- rock-salt SnTe [Fm-3m, no. 225]: DFT-PBEsol unit cell dimension a 6.291 angstrom, density 6.570 g/cm3, avg. NN distance r_NN 3.146 angstrom, mean bond length at the Sn site for 6-fold coordination 3.146 angstrom; vs lab value: a = 6.304 Å (NaCl structure), density 6.51 g/cm³ (NaCl structure)
- LaCu2 [P6/mmm, no. 191], neutral La vacancy, 36-atom cell, La-rich: SevenNet-0 (machine-learned potential) energy of formation 2.8 eV
- Mg2SSe [C2/m, no. 12], P atom occupying a S lattice site, under -2.4% of biaxial strain in the (11-20) plane ({110} on the underlying cubic axes), 1 in 9: DFT-r2SCAN (remark: doubtful: it includes the strain energy of another functional's geometry) ΔE_sub 3.2 eV
- Nb2Mo2Se6TeS [P3m1, no. 156]: SevenNet-l3i5 (machine-learned potential) (remark: doubtful: it includes the strain energy of another functional's geometry) excess enthalpy over a mechanical mixture of P3m1 NbMoSe3Te and P3m1 NbMoSe3S 2.205 meV atom⁻¹
- LiAgCl2 [Pmn21, no. 31], neutral Ag vacancy, under +0.5% of biaxial strain in the (001) plane, 32-atom cell: DFT-PBE mean radial displacement of the defect's first coordination shell (positive outward) 0.035 angstrom, largest displacement magnitude among host-lattice atoms 0.228 angstrom
- fcc Ag (111) surface, 18.7 Å film: SCC-DFTB (tight binding) surface energy σ 1.0 J/m²; vs lab value: Ag (Fm-3m): mean surface energy 1.14 J/m²
- MoB2 [P63/mmc, no. 194], neutral Mo vacancy, 48-atom cell, B-rich: PET-OMat-S (machine-learned potential) energy of formation 1.9 eV
- Al3InP3As [Amm2, no. 38]: DFT-PBEsol formation enthalpy -0.4 eV/atom
- TaNbC2 (010) surface [C2/m, no. 12], 6.3 Å film: DFT-r2SCAN avg. NN distance r_NN 2.110 angstrom, film thickness (nucleus to nucleus) 4.706 angstrom, shortest interatomic distance 2.062 angstrom
- cubic Mg2Si (110) surface, 6.7 Å film: WC work function φ 4.2 eV
- Fe3Co (010) surface [Cmmm, no. 65], 4.0 Å film: DFT-PBEsol work function φ 4.9 eV
- Si4C3Ge [P-4m2, no. 115], neutral Si vacancy (next to 4 C), 32-atom cell, from the pure elements: DFT-PBEsol (remark: doubtful) energy of formation 4.2 eV
- In2SbBi [P4mm, no. 99]: PBE+D3(BJ) unit cell dimension a 4.892 angstrom, cell length c 14.28 angstrom, density 8.173 g/cm3, avg. NN distance r_NN 3.068 angstrom, mean interlayer distance 14.28 angstrom
- Ca2Pd2Ge (100) surface [Fdd2, no. 43], 4.9 Å film: DFT-PBEsol avg. NN distance r_NN 2.620 angstrom, film thickness (nucleus to nucleus) 4.112 angstrom, shortest interatomic distance 2.434 angstrom
- PtPdMg2 [C2/m, no. 12]: DFT-PBE shortest interatomic distance 2.722 angstrom
- GaAl2P3 (11-20) surface [P3m1, no. 156], 3.9 Å film: HSE06@PBE IP 6.4 eV
- Cr3MnGaAl (110) surface [P4mm, no. 99], 4.1 Å film: DFT-PBEsol (remark: doubtful) mean density of states in a window of roughly ±0.2 eV centred on E_F 0.672 states/eV per atom
- wurtzite SnC (11-20) surface, 7.1 Å film, hydrogen-capped: HSE06@PBE theoretical energy gap 3.5 eV
- FePtNi [P3m1, no. 156]: DFT-PBE formation enthalpy -0.1 eV/atom
- CdSnMoO6 (11-20) surface [P312, no. 149], 5.3 Å film: revTPSS E_vac − E_CBM 4.9 eV
- SnSiO4 [Cmmm], Bi substituting for Sn, under +2% of biaxial strain in the (001) plane ({001} on the underlying tetragonal axes), 1 in 4: DFT (LDA) theoretical largest energy gap near the Fermi level 0.977 eV, theoretical occupied-unoccupied gap 0.000 eV
- HfZrO4 [P21/m, no. 11], neutral O vacancy (site 2 of 4), 24-atom cell: DFT-PBEsol mean radial displacement of the defect's first coordination shell (positive outward) -0.061 angstrom, largest displacement magnitude among host-lattice atoms 0.150 angstrom
- demicheleite-(I) (BiSI), (010)-oriented surface, 6.2 Å film: HSE06@PBE E_vac − E_CBM 3.9 eV; vs lab value: BiSI (Pnma): electron affinity 4.3 eV (film, nanostructure, UPS ionisation energy minus optical gap)
- CsHClF (010) surface [Ima2, no. 46], 6.9 Å film: DFT-PBEsol film thickness (nucleus to nucleus) 5.164 angstrom, shortest interatomic distance 1.010 angstrom